Simulation summary

Compound & Space group & Case & expt. & Theory & Average volume per atom [Å³ per atom] \\
\hline
ilmenite-type SnTiO3 & R-3 & - & - & GGA-PBEsol & 15.3 \\
rhombohedral CdHgSeTe & #160 & biaxial ε$_∥$ = +3%, (0001) plane & - & r²SCAN & 33.4 \\
orthorhombic GeO$_2$ (germanium oxide) & #20 & - & GeO2 (P42/mnm): volume 9.21 Å³/atom (diffraction) & PET-OMAD-S (machine-learned potential) & 16.3 \\
SrCaZn2Si2 & P-3m1 & - & - & r²SCAN & 22.4 \\